Simulation summary

| Compound | Symmetry | Case | Method | Remark | Result | expt. |
|---|---|---|---|---|---|---|
| Cu-Zr compound CuZr | Pm-3m | +1.5% (111) biaxial strain | revPBE | - | D(E) averaged from about 0.2 eV below to about 0.2 eV above E_F 1.444 states/eV per atom; mean magnitude of the group velocity on the Fermi surface 2.807 10⁵ m/s; largest local magnetic moment (spin contribution) 0.001 Bohr magnetons | - |
| Cu1 Li2 Na1 Se4 Ti1 | P-42m | -2% (001) biaxial strain | PBE | doubtful | effective mass of electrons 1.24 m_0 | - |
| Ba₃ZrTi₂O₉ (barium zirconium titanium oxide) | Pmm2 | - | r2SCAN+rVV10 | doubtful | orientationally averaged effective hole mass (harmonic average) 1.374 m_0 | - |
| GeSi3O8 | Immm | - | SevenNet-l3i5 (machine-learned potential) | - | cell volume per atom 8.4 A^3/atom | - |
| ordered Mg₀.₅Zn₀.₅Cu₃ | P4/mmm | - | PET-OMAD-S (machine-learned potential) | - | cell volume per atom 12.3 A^3/atom | - |
| merenskyite (PdTe₂) | - | 4 GPa | r2SCAN | - | lattice constant a 4.018 Å; c lattice constant 5.048 Å; density ρ 8.506 g cm⁻³; nearest-neighbor distance averaged over all atoms 2.697 Å; smallest first-neighbour distance of tellurium 2.697 Å; distance from Te to its farthest first-shell neighbor 2.697 Å | PdTe2 (Cd(OH)2 (C6) type, P-3m1) at ambient pressure: density = 8.3 g/cm³ (single crystal, X-ray density); PdTe2 (merenskyite, P-3m1) at ambient pressure: a = 4.037, c = 5.132 Å |
| La-Ir compound LaIr₃ | R-3m | 12 GPa | WC | - | D(E) averaged from about 0.4 eV below to about 0.4 eV above E_F 0.848 states/eV per atom | - |
| InAl2As3 | Cmc21 | - | LDA | - | calculated energy gap 0.84 eV | - |
| MgZn₆O₇ (magnesium zinc oxide) | Imm2 | - | r2SCAN+D4 | - | effective mass of electrons 0.21 m_0 | - |
| alpha-quartz SiO₂ | - | - | AM05+U | - | calculated lowest direct band-gap energy E_dir 6.132 eV | SiO2 (P42/mnm): optical gap = 8.75 eV (single crystal, 290 K, optical absorption threshold) |
| Pt-Ni compound Pt₇Ni | P2/m | -1% (001) biaxial strain | PBEsol | - | distance from Ni to its farthest first-shell neighbor 2.717 Å; strain perpendicular to the (001) plane 1.050 % | - |
| ordered MnVGe₀.₅Si₀.₅ | P4mm | - | SevenNet-l3i5 (machine-learned potential) | not the ground state | second-order elastic constant C11 86.19 GPa; second-order elastic constant C12 115.8 GPa; second-order elastic constant C13 94.80 GPa; second-order elastic constant C33 404.1 GPa; second-order elastic constant C44 64.02 GPa | - |
| CaCo₂HfO₆ (calcium cobalt hafnium oxide) | R32 | - | PBEsol | - | cell volume per atom 9.5 A^3/atom | - |
| CaCd₂As₂ (calcium cadmium arsenide) | P-3m1 | - | r2SCAN | - | lowest optical-branch frequency at the BZ center (negative for an imaginary mode) 63.74 cm^-1 | - |
| B1 Ni6 Si2 | P-62m | +1% (0001) biaxial strain | rSCAN | - | D(E) averaged from about 0.2 eV below to about 0.2 eV above E_F 0.446 states/eV per atom | - |
| ordered Ga₀.₄Al₀.₆As₀.₈P₀.₂ | R3m | - | PBE | - | effective mass of electrons 0.09 m_0 | - |
| HfSe₂ (hafnium selenide) | - | nanosheet, uniaxial strain of +2.4% in the sheet plane, transverse to the shortest primitive vector | HSE06@PBE | - | calculated energy gap 1.25 eV | - |
| As1 Nb1 O10 Ta2 | Amm2 | -1.5% (001) biaxial strain | PBE | - | lattice constant a 6.918 Å; lattice parameter b 6.929 Å; c lattice constant 9.366 Å; density ρ 5.102 g cm⁻³; nearest-neighbor distance averaged over all atoms 1.820 Å; smallest first-neighbour distance of oxygen 1.716 Å | - |
| PbNaO2 | P4/mmm | - | SevenNet-0 (machine-learned potential) | - | lowest optical-branch frequency at the BZ center (negative for an imaginary mode) -100.7 cm^-1 | - |
| CaMgFeH₆ (calcium magnesium iron hydride) | F-43m | - | LDA | - | bulk modulus K 77 GPa | - |
| Sn2PtS2Se4 | - | sheet, +3.2% biaxial strain in its plane | PBE | - | IP 6.20 eV | - |
| O5 Sb1 Ta1 | I4mm | - | PW91 | - | effective mass of electrons 0.79 m_0 | - |
| MnBi | P63/mmc | at 6 GPa | LDA | - | D(E) averaged from about 0.2 eV below to about 0.2 eV above E_F 1.430 states/eV per atom; mean magnitude of the group velocity on the Fermi surface 2.301 10⁵ m/s; near-E_F spin polarization -56.65 %; largest local magnetic moment (spin contribution) 2.420 Bohr magnetons | MnBi (P63/mmc): ordered moment = 3.9 μB (for Mn, at 5 K, by neutron diffraction, on a single crystal) |
| P | Cmce | 0.5 GPa | optB86b-vdW | - | cell volume per atom 18.7 A^3/atom | P (Cmce) at ambient pressure: volume = 19.03 Å³/atom (293 K, diffraction) |